MgHfSi2O7 (C2, monoclinic), +2.4% biaxial strain in the (010) plane, other dimensions held; HSE06@PBE; computed minimum direct energy gap: 6.519 eV
HGaO2 (P2_13, cubic); HSE06@PBE; computed minimum direct energy gap: 4.470 eV; vs expt.: HGaO2 (Pnma): band gap = 4.9 eV (nanostructure, UV-vis absorption)
Mg2GeSiO6 (R3, rhombohedral), +2% biaxial strain in the (0001) plane; HSE06@PBE; computed minimum direct energy gap: 6.003 eV
KScSn2O6 (potassium scandium tin oxide) (Amm2, orthorhombic); DFT-HSE06; computed minimum direct energy gap: 3.313 eV